DFT results

At the DFT-PBE level, CdZn3Se3Te (Pmm2) shows a mean atomic volume of 26.5 A^3/atom.
At the DFT-PBEsol level, monoclinic GaAlO3 shows a mean atomic volume of 9.9 A^3/atom.
At the PET-OMat-S (machine-learned potential) level, PbTiN2 (R-3m, no. 166) (at 2 gigapascals) shows a mean atomic volume of 13.1 A^3/atom.
At the SevenNet-0 (machine-learned potential) level, TaGe (F-43m, no. 216) shows a mean atomic volume of 24.4 A^3/atom.
As measured, PtGe (Pnma) at ambient pressure has a volume of 16.14 Å³/atom (diffraction). According to DFT (r2SCAN), PtGe (platinum monogermanide) (F-43m, no. 216) (at 4 gigapascals) has a mean atomic volume of 20.9 A^3/atom.
At the DFT (r2SCAN) level, In4PAs2Sb (P3m1, no. 156) (P3m1 configuration, 40% heteroatomic pairs) shows a mean atomic volume of 29.4 A^3/atom.
According to Stillinger-Weber (force field), Zn3SSeTe (P3m1, no. 156) (biaxially strained by +1.5% in the (11-20) plane) has a mean atomic volume of 24.2 A^3/atom.
At the DFT-PBE level, Zn6GaSb (P-6m2, no. 187) shows a mean atomic volume of 18.2 A^3/atom.